Formula & Symmetry & Case & Theory & Result & lab value \\
\hline
CsBrF$_{4}$ & Immm & - & DFT-r2SCAN & electronic dielectric permittivity ε$_{el}$ (r2SCAN meta-GGA) 2.53 & - \\
tetragonal LaC$_{2}$ & I4/mmm & - & DFT-r2SCAN & magnetization M 0.0 μB/atom & - \\
chalcopyrite AgAlS$_{2}$ & - & start: r²SCAN & GW (G0W0@r2SCAN) & calculated band-gap energy 3.4 eV & band gap 3.13 eV (single crystal, room-temperature gap) \\
Pt$_{2}$Zn & I4/mmm & - & DFT-PBEsol & e-ph-limited resistivity at 300 K, minimised over current direction 3.48 uOhm cm; maximum-to-minimum directional resistivity ratio 1.90; ρ$_{ph}$(77 K) from Ziman's resistivity formula 0.79 uOhm cm; phonon-limited temperature coefficient of resistivity α (300 K) 0.349 % per K; electron momentum relaxation time at 300 K (Drude model) 21.6 fs; DFT-PBEsol intraband plasma frequency 7.40 eV & - \\
Mg$_{2}$TiO$_{4}$ & Imma & - & DD-r2SCANH & calculated band-gap energy 6.4 eV & - \\
ScBC & P$\bar{6}$m2 & compare: mixture & BEEF-vdW against the same mixture & reaction energy for formation from competing phases with the BEEF-vdW functional 22 meV atom⁻¹ & - \\
AgO & P6$_{2}$22 & - & DFT-r2SCAN & fraction of incident solar radiation absorbed by a flat surface 50 %; daylight transmittance at a film thickness of 200 nm 0.0 % & - \\
Y$_{5}$InGe$_{2}$ & Cmcm & - & DFT-r2SCAN & calculated band-gap energy 0.0 eV & - \\